Simulation summary

Task: estimate the GW (G₀W₀@PBE) result for BaClBr in P4/nmm (remark: doubtful: differences from other cells or methods may come from unequal k-meshes, smearings or other settings).
Answer: computed electronic band gap 6.59 eV

Task: estimate the GGA-PBEsol result for Zn₄SeO₇ in F-43m (lattice parameters set to Zn₄TeO₇ values).
Answer: computed electronic band gap 0.00 eV

Task: estimate the r²SCAN result for hexagonal vanadium disilicide ([11-20] axis strained uniaxially by -3%).
Answer: electronic density of states near the Fermi level (within about 0.2 eV) 0.557 states/eV per atom

Q: What does GGA-PBEsol give for cubic lanthanum aluminate in Pm-3m?
A: The calculated density is 6.622 g/cc, the ⟨dNN⟩ is 2.042 angstrom, the a-axis lattice constant is 3.771 angstrom and the average distance from the La site to its 12 nearest neighbors is 2.667 angstrom.
In experiments on it, a = 3.791 Å (cubic perovskite). In experiments on LaAlO3 (rhombohedral perovskite, R-3c), the density is 6.51 g/cm³.

Task: estimate the MACE-MPA-0 (machine-learned potential) result for PdNi₃ in Fm-3m (remark: doubtful: the cell is unstable against strain in DFT).
Answer: elastic stiffness constant C11 148.5 GPa, elastic stiffness constant C12 191.2 GPa and elastic stiffness constant C44 113.2 GPa

Task: estimate the GGA-PBE result for PdPtNi₂ in Pmmm.
Answer: net magnetization 0.54 μB per atom

Q: What does GGA-PBEsol give for AgPt in P6₃/mmc (remark: doubtful)?
A: The electronic density of states near the Fermi level (within about 0.2 eV) is 0.397 states/eV per atom.

Task: estimate the rev-vdW-DF2 result for B2CSe in P3m1.
Answer: E_f 0.25 eV atom⁻¹

Q: What does GGA-PBE give for CoAgCu2 in C2/m (+3% biaxial strain in the (001) plane)?
A: The volume per atom is 13.6 Å³ per atom.

Task: estimate the r2SCAN+rVV10 result for CuZnO2 in P4mm.
Answer: E_f -0.90 eV atom⁻¹

Task: estimate the r²SCAN result for α-aluminum hydride (biaxially strained by -2.4% in the (0001) plane) (remark: without LO-TO splitting).
Answer: highest phonon wavenumber at q = 0 (without LO–TO splitting) 2071 cm-1

Task: estimate the HSE result for rubidium telluride in P6₃/mmc.
Answer: computed minimum vertical band gap 2.542 eV

Q: What does rVV10 give for Mo₃WSe₅Te₃ in P3m1 (remark: doubtful: the gap is so narrow that the bands may be inverted)?
A: The CBM effective mass is 0.75 m_e.

Task: estimate the r²SCAN result for Fe3Sn in P63/mmc (spins alternating (0001) planes).
Answer: electronic density of states near the Fermi level (within about 0.2 eV) 0.727 states/eV per atom and maximum site-projected spin moment 2.506 Bohr magnetons
In the lab, Fe3Sn (P63/mmc) shows an ordered moment of 2.27 μB (single crystal, for Fe, 2 K, SQUID saturation magnetisation per Fe).

Q: What does GGA-PBE give for Nb₂Hf₃Ti₂C₇ in Imm2 (under 10 GPa)?
A: The electronic density of states near the Fermi level (within about 0.4 eV) is 0.237 states/eV per atom.

Q: What does MACE-MPA-0 (machine-learned potential) give for MgCdSSe in P3m1 (remark: without LO-TO splitting)?
A: The highest phonon wavenumber at q = 0 (without LO–TO splitting) is 278 cm-1.

Q: What does DFT-LDA give for GaInAl2N4 in P4/mmm (remark: doubtful: it includes the strain energy of another functional's geometry)?
A: The E_f is -0.74 eV atom⁻¹.

Q: What does GGA-PBEsol give for AlCuTi₂ in Cmmm (under 2 GPa)?
A: The volume per atom is 14.5 Å³ per atom.

Q: What does GGA-PBE give for vanadium nitride in P6₃mc?
A: The calculated density is 5.037 g/cc, the ⟨dNN⟩ is 1.866 angstrom, the a-axis lattice constant is 3.007 angstrom, the c is 5.470 angstrom and the shortest interatomic distance involving V is 1.866 angstrom.
Experimentally, VN (rock-salt (B1), Fm-3m) has a density of 6.13 g/cm³ (theoretical density from lattice constant).

Task: estimate the DFT-LDA result for PbSi₄C₅ in R3m.
Answer: hole effective mass (harmonic mean over directions) 0.612 m_e

Q: What does r²SCAN give for CaAl2HfO6 in R32?
A: The calculated density is 6.260 g/cc, the ⟨dNN⟩ is 1.930 angstrom, the a-axis lattice constant is 5.199 angstrom, the c is 12.53 angstrom and the average distance from the Ca site to its 12 nearest neighbors is 2.616 angstrom.

Q: What does GGA-PBE give for a 2D sheet of SnZrS₂Se₂?
A: The E_f is -0.84 eV atom⁻¹.

Q: What does PET-OMAD-S (machine-learned potential) give for ZrTeO₄F₂ in Pmmm?
A: The modulus of rigidity (Hill average) is 60.19 GPa and the E_Hill is 153.6 GPa.

Task: estimate the LAK result for epsilon-FeSi in P213 (+1% biaxial strain in the (111) plane) (remark: doubtful: the k-points may have missed a band edge, or a crossing of bands).
Answer: computed electronic band gap 0.60 eV
Experimentally, unstrained FeSi (B20 cubic chiral, P213) has a band gap of 0.06 eV (single crystal, electrical resistivity).

Q: What does GGA-PBE give for SnCo₄P in P-6m2 (under 8 GPa)?
A: The a-axis lattice constant is 4.010 angstrom, the c is 5.031 angstrom, the calculated density is 9.134 g/cc, the ⟨dNN⟩ is 2.340 angstrom, the minimum first-shell coordination distance d_min of Sn is 2.315 angstrom and the distance from Sn to its farthest first-shell neighbor is 2.666 angstrom.

Task: estimate the PET-OMat-S (machine-learned potential) result for Li2CoCuO4 in I-4m2.
Answer: volume per atom 8.6 Å³ per atom

Task: estimate the GGA-PBEsol result for cubic antiperovskite Ca₃NP.
Answer: modulus of rigidity (Hill average) 56.79 GPa, E_Hill 133.3 GPa, elastic stiffness constant C11 161.1 GPa, elastic stiffness constant C12 21.42 GPa and elastic stiffness constant C44 49.44 GPa

Q: What does revTPSS give for a sheet of InGaS2 (on the lattice of InGaSe2) (remark: doubtful)?
A: The CBM depth below vacuum is 4.98 eV.

Q: What does HSE06@PBE give for AlB₃N₄ in Imm2 (under 4.5 GPa)?
A: The computed electronic band gap is 4.64 eV.

Q: What does rigid-ion Morse (force field) give for ordered Mg₀.₅Zn₀.₅O in P3m1 (biaxially strained by +3% in the (0001) plane) (remark: doubtful: it relaxed to a cell whose proportions differ from the given one's by over 8%)?
A: The volume per atom is 10.6 Å³ per atom.

Q: What does PET-OMAD-S (machine-learned potential) give for LaYSc2O6 in P-6m2 (+2% uniaxial strain along [1-100])?
A: The strain energy is 2.658 meV/atom and the applied uniaxial stress (σ > 0 for tension) is 2.971 GPa.

Task: estimate the MACE-MPA-0 (machine-learned potential) result for antiperovskite Ca3PbO in Pm-3m (+2% uniaxial strain along [110]).
Answer: volume per atom 23.9 Å³ per atom
In the lab, unstrained Ca3PbO (Pm-3m) shows a volume of 22.77 Å³/atom (diffraction).